Computed values

CoNi3Si4 in Pm was studied in DFT (LDA), where its density of states within about 0.2 eV of the Fermi level equals 0.292 states/eV per atom.
Experimentally, SnSe2 (P-3m1) has a smallest direct gap of 1.97 eV (CdI2 type, single crystal, 77 K, allowed direct transitions, optical absorption edge). 1T-tin diselenide in P3̄m1 was studied in revTPSS, where its computed smallest direct gap equals 0.904 eV.
trigonal ordered AlAs₀.₅P₀.₅ in P3m1 (+1.5% biaxial strain in the (10-10) plane) was studied in DFT-PBE, where its volume equals 22.6 Å³/atom.
SnGe4Si in P3m1 (-0.75% biaxial strain in the (11-20) plane) was studied in DFT-PBE, where its lowest optical phonon at the zone centre (negative if imaginary) equals 44.84 cm⁻¹.
cubic NNi₃V in Pm3̄m was studied in SevenNet-l3i5 (machine-learned potential), where its formation energy equals 0.03 eV/atom.
Within DFT-PBE, Ni3Cu3Sn2 in Amm2 (+2.4% biaxial strain in the (100) plane) is found to have a longest distance from Ni to its first shell of neighbours of 2.933 Å and a strain normal to the (100) plane of -2.061 %.
tetragonal B₂NiSm in P4₁ was studied in DFT-PBE, where its lattice constant a equals 3.915 Å and its lattice constant c equals 14.87 Å.
Within DFT-PBEsol, trigonal zinc silicon nitride in P3m1 (remark: without LO-TO splitting) is found to have a highest zone-center phonon of 989 cm-1.
HfNbN2 in C2/m (+2.4% uniaxial strain along [100], other dimensions held) was studied in DFT-PBE, where its mean distance to the nearest neighbour equals 2.241 Å, its shortest distance from Hf to its first shell of neighbours equals 2.248 Å and its longest distance from Hf to its first shell of neighbours equals 2.294 Å.
In the lab, Sb2Se3 (phase not stated) shows a smallest direct gap of 1.17 eV (polycrystal, stoichiometric). Within r²SCAN+D4, rhombohedral Sb2Se3 in R-3m is found to have a computed smallest direct gap of 0.201 eV.
As measured, unstrained ZnSe (F-43m) has a band gap of 2.67 eV (300 K, direct). Within GW (G0W0 from PBE), cubic zinc selenide (+2% biaxial strain in the (001) plane, other dimensions held) is found to have a computed smallest direct gap of 2.112 eV.
Within DFT-PBEsol, rhombohedral Cd₂HgS₅Zn₂ in R3m (+2% biaxial strain in the (0001) plane) is found to have a volume of 23.5 Å³/atom.
A sheet of WMoS4 (+0.75% biaxial strain in its plane) was studied in DFT (r2SCAN), where its electron affinity equals 4.36 eV.
Within PET-OMat-S (machine-learned potential), LiNbO3-type lithium tantalate (-0.8% uniaxial strain along [0001]) is found to have an energy relative to the unstrained cell of 0.426 meV/atom and a uniaxial stress, positive in tension of -1.632 GPa.
Within DFT-PBE, monoclinic ordered Ge₀.₂₅Si₀.₇₅ in Cm (-1% uniaxial strain along [001]) is found to have a longest distance from Ge to its first shell of neighbours of 2.483 Å and a mean transverse strain of 0.172 %.
tetragonal CoHfNiSi₂ in I4̄m2 (-1.6% biaxial strain in the (001) plane) was studied in PET-MAD-S 1.6 (machine-learned potential), where its volume equals 12.9 Å³/atom.
Measurements on unstrained MgO (periclase, Fm-3m) find a density of 3.6 g/cm³ (specific gravity). Measurements on unstrained MgO (rock-salt, Fm-3m) find a = 4.21 Å (298 K). Within DFT-PBEsol, B1 magnesium oxide (+3% biaxial strain in the (111) plane) is found to have a lattice constant a of 4.279 Å, a density of 3.419 g/cm³, a mean distance to the nearest neighbour of 2.140 Å, a shortest distance from Mg to its first shell of neighbours of 2.140 Å, a longest distance from Mg to its first shell of neighbours of 2.140 Å and a strain normal to the (111) plane of -1.085 %.
Within PBEsol0, hexagonal MoSe₂Te₂W in P6̄m2 (+1.2% biaxial strain in the (0001) plane) (remark: doubtful: it includes the strain energy of another functional's geometry) is found to have an energy relative to the unstrained cell of 8.631 meV/atom.
Within DFT-PBEsol, FeTi2S2Se2 in C2/m (at 10 GPa) is found to have a density of states within about 0.2 eV of the Fermi level of 0.467 states/eV per atom.
A freestanding sheet of PbS₂Se₂Ta was studied in DFT-PBEsol, where its formation energy equals -0.52 eV/atom.
Measurements on SrF2 (Fm-3m) find a volume of 15.54 Å³/atom (diffraction). Within DFT (LDA), cubic SrF2 in Fm-3m is found to have a volume of 15.2 Å³/atom.
MoVP2I2 in P-6m2 (at 0.5 GPa) was studied in rev-vdW-DF2, where its volume equals 23.5 Å³/atom.
ZrSi3C3Sn in P3m1 was studied in PET-OMAD-S (machine-learned potential), where its formation energy equals 0.27 eV/atom.
Sr2NbTiO6 in P4/mmm (-1% biaxial strain in the (001) plane) was studied in DFT-PBEsol, where its strain normal to the (001) plane equals 0.536 %.
Within WC, a freestanding sheet of bismuth sulfide (-1% biaxial strain in its plane) is found to have an electron affinity of 5.49 eV.
rhombohedral KNbSe₃ in R3m (at 4.5 GPa) was studied in DFT (r2SCAN), where its volume equals 25.4 Å³/atom.
orthorhombic ordered SnS₁.₅Se₀.₅ in Pmc2₁ (-2% uniaxial strain along [010]) was studied in SevenNet-0+D3(BJ) (machine-learned potential), where its volume equals 23.0 Å³/atom.
Within PET-MAD-S 1.6 (machine-learned potential), trigonal ordered Na₁.₅Li₁.₅Sb in P3m1 is found to have a lowest optical phonon at the zone centre (negative if imaginary) of 43.41 cm⁻¹.
Measurements on FeO (Fm-3m) find an ordered moment of 4.03 μB (for Fe, for the composition Fe₀.₉₉O, at 8 K, by neutron diffraction, on a powder). tetragonal iron(II) oxide in P4₂/mmc (on the lattice of CuO) was studied in DFT-PBE, where its density of states within about 0.2 eV of the Fermi level equals 1.283 states/eV per atom, its mean Fermi velocity equals 1.655 10⁵ m/s, its spin polarisation near the Fermi level equals -51.96 % and its largest spin moment on one atom equals 2.499 μB.
As measured, unstrained As3Cd4Rb (R-3m) has a volume of 26.70 Å³/atom (200 K, diffraction). rhombohedral As₃Cd₄Rb in R3̄m (+1% biaxial strain in the (0001) plane) was studied in DFT-PBE, where its volume equals 28.6 Å³/atom.
Within DFT-PBEsol, tetragonal InLiO in P4/mmm (at 10 GPa) is found to have a lattice constant a of 2.857 Å, a lattice constant c of 4.374 Å, a density of 6.410 g/cm³, a mean distance to the nearest neighbour of 2.076 Å, a shortest distance from In to its first shell of neighbours of 2.187 Å and a longest distance from In to its first shell of neighbours of 2.187 Å.
A freestanding sheet of AsSbSeTe₂ (on the lattice of ScSbSeTe2) was studied in PET-OMat-S (machine-learned potential), where its lowest optical phonon at the zone centre (negative if imaginary) equals 37.54 cm⁻¹.